- ScIr2Ga4 (space group R-3m), neutral Ir-on-Ga antisite (10-fold site), 49-atom cell: hybrid DFT (HSE06) density of states within about 0.4 eV of the Fermi level 0.323 states/eV per atom
- bcc niobium: optPBE-vdW density of states within about 0.4 eV of the Fermi level 1.441 states/eV per atom
- ordered Cd0.6Zn0.4S (space group Cm, No. 8), Ga atom occupying a Cd lattice site (GaCd) (site 2 of 3), 1 in 9: DFT-PBEsol (remark: doubtful) substitution energy 0.66 eV
- Cu2SnP2(10-11) surface (space group P-3m1, No. 164), 11.8 Å film: MACE-MPA-0 (machine-learned potential) surface energy 0.39 J/m2
- Sc2PtPdGa4(010) surface (space group Amm2, No. 38), 8.4 Å film: DFT-PBEsol work function 4.40 eV
- NaLaOsH6 (space group F-43m, No. 216), Ca atom occupying a Na lattice site (CaNa), 1 in 8: r²SCAN+D3(BJ) (remark: doubtful) substitution energy -0.11 eV
- FeNb2S6, neutral Fe-on-Nb antisite in a sheet, 27-atom cell: hybrid DFT (HSE06) net spin moment of the cell 6.465 μB, largest spin moment on one atom 2.657 μB
- Cs4Pb2Cl4IBr3 (space group Amm2, No. 38): BEEF-vdW volume 45.0 Å³/atom
- Bi2MoO6 (space group P42/mnm, No. 136), Sn atom occupying a Bi lattice site (SnBi), 25% Sn: DFT-PBEsol net spin moment of the cell 0.964 μB, largest spin moment on one atom 0.289 μB
- Ga3AlPAs3(11-20) surface (space group P3m1, No. 156), 9.9 Å film: hybrid DFT (HSE06) ionization potential 5.71 eV
- RhCo2Ni3Al6 (space group Amm2), Pd substituting for Co (site 2 of 2), 1 in 4: DFT-PBEsol substitution energy -0.27 eV
- NiPt2Ag5 (space group Cmmm, No. 65): hybrid DFT (HSE06) bulk modulus 127 GPa
- Co4AgSe8(001) surface (space group F-43m, No. 216), 5.0 Å film: HSE12 calculated band gap 0.00 eV
- LaPt2Zn2 (space group I4/mmm, No. 139): DFT (r2SCAN) lattice constant a 4.048 Å
- Zr3B4(100) surface (space group Immm, No. 71), 8.0 Å film: HSEsol density of states within about 0.2 eV of the Fermi level 0.325 states/eV per atom
- La2CoPt3Ge4 (space group C222, No. 21), Rh atom occupying a Pt lattice site (RhPt) (4-fold site), 1 in 9: DFT-PBEsol density of states within about 0.4 eV of the Fermi level 0.556 states/eV per atom, spin polarisation near the Fermi level 1.30 %, net spin moment of the cell 2.936 μB, largest spin moment on one atom 0.947 μB
- AgAlSe2 (space group P3m1), (11-20) surface, 3.7 Å film: DFT-PBEsol ionization potential 5.80 eV
- Ba4ZnAl (space group P4/mmm, No. 123), neutral native Ba interstitial (Ba_i), 24-atom cell, from the pure elements: hybrid DFT (HSE06) (remark: doubtful: it includes the strain energy of another functional's geometry) formation energy 1.37 eV
- Nb2W2Se7Te (space group P1, No. 1), I atom occupying a Se lattice site (ISe) (site 3 of 7), 1 in 14: r²SCAN+D3(BJ) density of states within about 0.4 eV of the Fermi level 0.381 states/eV per atom
- ScMnGe(001) surface (space group P4/nmm, No. 129), 13.4 Å film: DFT (LDA) (remark: doubtful: it includes the strain energy of another functional's geometry) surface energy 1.07 J/m2
- La2Pd3Ga4Sn (space group P-4m2, No. 115): DFT (r2SCAN) lattice constant a 4.362 Å, lattice constant c 10.74 Å
- PdTe (space group R3m): DFT-PBEsol density of states within about 0.4 eV of the Fermi level 0.442 states/eV per atom
- Cu2CdSiS2Se2 (space group Fmm2, No. 42), Cl atom occupying a Se lattice site (ClSe), 1 in 8: DFT (r2SCAN) substitution energy 1.25 eV
- FeSi-type RuSi (space group P213), Au substituting for Si, 1 in 16: DFT-PBEsol substitution energy 3.58 eV
- Cd4Se2STe (space group Cm, No. 8): DFT-PBEsol volume 28.8 Å³/atom
- ordered MgTe0.5S0.5 (space group Cm, No. 8): LAK energy of mixing from MgTe and MgS in the P63mc structure 69.46 meV/atom
- Pt2NiAg, (11-20) film, about 8 Å thick: DFT (r2SCAN) magnetic moment 0.43 μB/atom
- ZrCd (space group P4/nmm, No. 129): DFT (LDA) (remark: doubtful: it includes the strain energy of another functional's geometry) formation energy -0.13 eV/atom
- 1T-silicon ditelluride, Bi atom occupying a Te lattice site (BiTe), 1 in 36: rVV10 substitution energy 0.48 eV
- 1T-palladium diselenide: rVV10 volume 21.0 Å³/atom [experiment: PdSe2 (Pbca): volume = 21.20 Å³/atom (diffraction)]
- RhCo2Ni(11-20) surface (space group P3m1, No. 156), 6.4 Å film: hybrid DFT (HSE06) (remark: doubtful: it includes the strain energy of another functional's geometry) surface energy 1.84 J/m2
- Sn3Si4C3 (space group Cm, No. 8): DFT (r2SCAN) mean distance from Sn to its nearest neighbour 2.373 Å